First-principles data

Compound	Space group	System	experimental value	Method	Cell volume per atom [Å3/atom]
SrTaNO2	Pmc21	+2% uniaxial strain along [010]	-	PBEsol	13
Au6PdMg	I4/mmm, No. 139	-2.4% biaxial strain parallel to (001)	-	TPSS	17
Ba2InTe4	P21/m	+3% biaxial strain in the (001) plane	-	PBEsol	38
Cd4ZnHgSe5Te	Cm	-	-	PET-OMat-S (machine-learned potential)	30
IrLu6TeSe	P-62c, No. 190	-	-	PET-MAD-S 1.6 (machine-learned potential)	24
InPt4La2Si3	P-4m2, No. 115	+1% biaxial strain parallel to (001)	-	r2SCAN	19
AlMn2WB4	Pmmm, No. 47	-	-	PET-OMat-S (machine-learned potential)	9
CoTi	Pm-3m, No. 221	-1% biaxial strain parallel to (110)	-	PBEsol	13
Ag2GeS3	Cc, No. 9	-	Ag2GeS3 (Cmc21): volume 22.06 Å³/atom (diffraction)	PBEsol	21
Sc4AsSe3	Cmmm, No. 65	uniaxial [010] strain of +1.5%	-	SevenNet-l3i5 (machine-learned potential)	21
AgInSe2	Pmn21	-	AgInSe2 (I-42d): volume 27.00 Å³/atom (diffraction)	r2SCAN	28
GaAl4N2P3	I-4m2	-0.5% uniaxial strain along [001]	-	r2SCAN	16
NiPt2PdGe2	P3m1, No. 156	at 1.5 gigapascals	-	PET-OMat-S (machine-learned potential)	15
ordered LaAs2O4Br0.5Cl0.5	I4/mmm, No. 139	-	-	MACE-MPA-0 (machine-learned potential)	16
Al3Pt2	P-3m1, No. 164	uniaxial [0001] strain of +2.4%	-	r2SCAN	16
hcp Ni	P63/mmc	-2% biaxial strain in the (10-10) plane	unstrained Ni (Fm-3m): volume 10.94 Å³/atom (293 K, diffraction)	MACE-MPA-0 (machine-learned potential)	11